Simulation summary

intermetallic NiPd6Ga2 [Fmmm] by DFT-r2SCAN -> 44 component of the elastic stiffness tensor in Voigt notation 75.7 GPa, 55 component of the elastic stiffness tensor in Voigt notation 50.1 GPa, 66 component of the elastic stiffness tensor in Voigt notation 90.2 GPa
Ga8BiAs7 (gallium bismuth arsenide) [F-43m] by DFT-r2SCAN -> rate of change of the band gap with pressure 91.9 meV/GPa, computed band gap volume deformation potential -6.14 eV, bulk modulus 66.8 GPa
Pb6S5 (lead sulfide) [C2/m] by r²SCAN+rVV10 -> bulk modulus B_0 48 GPa
Ba3PN [P6_3/mmc] by r²SCAN+rVV10 (remark: elastically unstable) -> 11 component of the elastic stiffness tensor in Voigt notation 80.1 GPa, 12 component of the elastic stiffness tensor in Voigt notation 20.2 GPa, 13 component of the elastic stiffness tensor in Voigt notation 12.5 GPa, 33 component of the elastic stiffness tensor in Voigt notation 86.2 GPa, 44 component of the elastic stiffness tensor in Voigt notation -15.6 GPa
MgAgAu4Al2 [R-3m] by DFT-r2SCAN -> hyperbolic bandwidth 0.00 eV, interband ε_2 averaged over 800–2500 nm 27
Rb4SrCl6 (rubidium strontium chloride) [R-3c] by r²SCAN+rVV10 -> m*_DOS (electrons) 0.44 m0, N_c at 300 K 7.3e+18 cm^-3, energy separation between the two lowest conduction bands 1.19 eV, effective mass (holes) 19 m0, density of states effective mass of holes 21 m0, valence-band effective DOS at 300 K 2.5e+21 cm^-3
Tl5I5Br [C2/m] by r²SCAN+rVV10 -> plasma energy 1.80 eV, rms band velocity at the Fermi level 3.78 ×10⁵ m/s, resistivity–mean free path product (ρλ) 59.2 ×10⁻¹⁶ Ω m², minimum plasma energy ħω_p 0.91 eV, highest plasma frequency ω_p in any direction 2.73 eV, ρ × λ (best axis) 26.2 ×10⁻¹⁶ Ω m²
SrMgPtZn2 [Imm2] by DFT-r2SCAN -> unscreened Drude plasma energy 5.17 eV, minimum principal-axis bare plasma energy ħω_p,min 4.71 eV, energy of the lowest-lying plasmon 10.40 eV, −Re(ε)/Im(ε) at a wavelength of 633 nm 1.2, solar absorptance of an opaque sample 28 %, visible light transmission (VLT) through a 10 nm film 38 %
Sr3BiO3Cl3 [Pnma] by DFT-r2SCAN -> per-atom electron population of the occupied Cl(3p) states 5.8, normalized first moment of the occupied Cl 3p projected density of states about the VBM -1.94 eV
TlGd2CuS4 (thallium gadolinium copper sulfide) [Cmcm] by r²SCAN shifted to the HSE06 gap -> refractive index n_a at 589 nm 2.79, refractive index along the b axis at 589 nm 2.76, refractive index at 589 nm for light polarized along c 2.85
Nb4GaC3 [P63/mmc] by DFT-r2SCAN -> mean net atomic charge of Nb from Bader analysis 1.55 e, mean net atomic charge of Ga from Bader analysis -0.66 e, mean net atomic charge of C from Bader analysis -1.84 e
BaP5 (barium phosphide) [P2_1/m] by r²SCAN+rVV10 -> density of states at the Fermi energy 0.33 per eV per atom
SnSe2 [Fd-3m] by r²SCAN+rVV10 -> K/G 1.59, longitudinal acoustic velocity 3.57 km s⁻¹, speed of sound (transverse waves) 2.09 km s⁻¹, mean sound speed 2.32 km s⁻¹, θ_Debye 231 K, lower limit of lattice thermal conductivity 0.48 W/(m K) [experiment: SnSe2 (1T, CdI2-type, P-3m1): Debye temperature = 180 K (powder, calorimetric, low-temperature heat capacity)]
Hg3Sb2Br2 [P-1] by r²SCAN+rVV10 -> atomic volume 33.6 Å³ per atom
intermetallic Mn2RhAu [Pmmm] by DFT-r2SCAN -> product of resistivity and electron mean free path along the least favourable axis 41.3 ×10⁻¹⁶ Ω m²
Sr2PtTeO6 [C2/m] by DFT-r2SCAN -> ΔE_hull 21 meV/atom, cohesive energy per atom 4.82 eV atom⁻¹, ρ 7.10 g cm⁻³, ΔE_f with SOC -1.957 eV atom⁻¹
YInTeSe [R3m] by r²SCAN+rVV10 -> K/G 1.92, longitudinal acoustic velocity 3.15 km s⁻¹, speed of sound (transverse waves) 1.75 km s⁻¹, mean sound speed 1.95 km s⁻¹, θ_Debye 184 K, lower limit of lattice thermal conductivity 0.37 W/(m K)
Sr2CuRhO6 (strontium copper rhodium oxide) [I4/m] by DFT-r2SCAN -> m(Cu) 0.79 Bohr magnetons, m(Rh) 1.15 Bohr magnetons
intermetallic Ta4Cr3Mn [P4/mmm] by DFT-r2SCAN -> net spin moment 0.00 μB per atom
intermetallic Cu11Al9 [P2/m] by DFT-r2SCAN -> density of states at the Fermi energy 0.21 per eV per atom
Ca4Co2NiC5 [C2/m] by DFT-r2SCAN -> bulk modulus B_0 86 GPa
La2PtAg3 [Pmm2] by DFT-r2SCAN -> interband imaginary permittivity ε″ at 3 eV 9.0, interband imaginary permittivity ε″ at 5 eV 5.8
Ba2Zn4GeSi3 [P-4m2] by DFT-r2SCAN -> interband ε_2 averaged over 800–2500 nm 18
La3Pd2Sn3 [Cmcm] by DFT-r2SCAN -> rigidity modulus 35.8 GPa, E-modulus 92.0 GPa, ν 0.28, ρ 7.69 g cm⁻³, bulk modulus 70.2 GPa, universal anisotropy factor A_U 0.08
Tl2Zr(AsO4)2 [P-3] by DFT-r2SCAN -> 11 component of the elastic stiffness tensor in Voigt notation 62.4 GPa, 12 component of the elastic stiffness tensor in Voigt notation 14.1 GPa, 13 component of the elastic stiffness tensor in Voigt notation 38.3 GPa, 33 component of the elastic stiffness tensor in Voigt notation 81.7 GPa, 44 component of the elastic stiffness tensor in Voigt notation 3.5 GPa, 14 component of the elastic stiffness tensor in Voigt notation -0.3 GPa
Sc2Pd4Au3 [C2/m] by DFT-r2SCAN -> interband imaginary permittivity ε″ at 0.5 eV 59, interband imaginary permittivity ε″ at 0.75 eV 30, interband imaginary permittivity ε″ at 1 eV 28, interband imaginary permittivity ε″ at 1.25 eV 23, interband imaginary permittivity ε″ at 1.5 eV 20, interband imaginary permittivity ε″ at 2 eV 19
SrAuSb (strontium gold antimonide) [P6_3/mmc] by r²SCAN+rVV10 -> real part of the dielectric function at 633 nm 18, imaginary part of the relative permittivity at 633 nm 24
intermetallic Mg4Pd2Ag [R-3m] by DFT-r2SCAN -> real part of the dielectric function at 633 nm -17, imaginary part of the relative permittivity at 633 nm 8.3
tetragonal CsSnI3 by r²SCAN+rVV10 -> VB1–VB2 splitting 1.40 eV
InB3O6 [Ibam] by DFT-r2SCAN -> electron effective mass along the c axis 0.38 m0, m_e* along b 0.66 m0, m_e*[100] 1.1 m0
Mg6Rh5In [Immm] by DFT-r2SCAN -> unscreened Drude plasma energy 4.28 eV, minimum principal-axis bare plasma energy ħω_p,min 3.94 eV, energy of the lowest-lying plasmon 14.70 eV, −Re(ε)/Im(ε) at a wavelength of 633 nm 0.56, solar absorptance of an opaque sample 36 %, visible light transmission (VLT) through a 10 nm film 29 %
Pd2AgAu [Imma] by DFT-r2SCAN -> product of resistivity and electron mean free path along the least favourable axis 12.9 ×10⁻¹⁶ Ω m²